Calculated properties

formula & symmetry & method & formation energy [eV per atom] & expt. \\
\hline
ZnMn2O4 & I41/amd & r2SCANh & -2.02 & formation enthalpy = -1337 kJ/mol, or -1.9796 eV/atom (hetaerolite, 298.15 K) \\
orthorhombic CaSnO$_3$ & - & DFT-HSE06 & -2.30 & - \\
beta-SrCN$_2$ & R$\bar{3}$m & r2SCAN+D4 & -1.01 & SrCN2 (phase not stated): formation enthalpy = -72.5 kcal/mol (298 K) \\
IrO$_2$ & P4$_2$/mnm & MACE-MPA-0 (a learned potential that was trained on PBE), at its own relaxed structure and not DFT's & -0.70 & formation enthalpy = -241.5 kJ/mol (298 K) \\
Bi$_{12}$TiO$_{20}$ & I23 & vdW-DF3-opt2 & -1.53 & - \\
B1 HfC & - & r2SCANh & -1.10 & formation enthalpy = -52.3 kcal/mol (298 K) \\
cubic SrCl$_2$ & - & DFT (LDA) & -2.75 & formation enthalpy = -828.9 kJ/mol (cubic, 298 K) \\
MgCu2-type ZrV$_2$ & - & optB86b-vdW & 0.04 & - \\
BaGd$_2$ZnO$_5$ & Pnma & BLYP & -2.92 & - \\
rocksalt SrSe & - & rVV10 & -2.11 & formation enthalpy = -385.8 kJ/mol (298 K) \\
La4Ni3O10 & Cmce & vdW-DF3-opt2 & -2.59 & - \\
Sc$_5$Si$_3$ & P6$_3$/mcm & rVV10 & -0.70 & formation enthalpy = -719.1 kJ/mol (solute-solvent drop calorimetry at 1473 K) \\
β-CoAl & - & optB86b-vdW & -0.60 & formation enthalpy = -26.4 kcal/mol (CsCl type) \\
alpha-KNO$_3$ & Pnma & DFT (LDA) & -1.34 & formation enthalpy = -492.5 kJ/mol (298 K) \\
Tl-2212 (Tl$_2$Ba$_2$CaCu$_2$O$_8$) & - & vdW-DF3-opt2 & -1.71 & - \\
Ta2NiS5 & Cmcm & MS2 & -0.94 & - \\
Ca$_{10}$Ge$_{16}$B$_6$O$_{51}$ & Pba2 & rev-vdW-DF2 & -2.37 & - \\
dimorphite (As$_4$S$_3$) & - & optB88-vdW & -0.12 & - \\
CsB$_3$O$_5$ & P2$_1$2$_1$2$_1$ & SCAN & -2.62 & - \\
InPS$_4$ & I$\bar{4}$ & r2SCAN+D3 & -0.50 & - \\
hauerite (MnS$_2$) & Pa$\bar{3}$ & DFT-PBE & -0.34 & formation enthalpy = -53.5 kcal/mol (298 K) \\
rock-salt RbBr & Fm-3m & DFT-PBEsol & -1.74 & formation enthalpy = -95.82 kcal/mol (298 K) \\
Sc$_2$Al & P6$_3$/mmc & r2SCAN+D4 & -0.38 & - \\
K2S & Fm-3m & DFT-r2SCAN & -1.27 & formation enthalpy = -380.6 kJ/mol (powder, 298.15 K, National Bureau of Standards selected value from evaluated thermochemical measurements) \\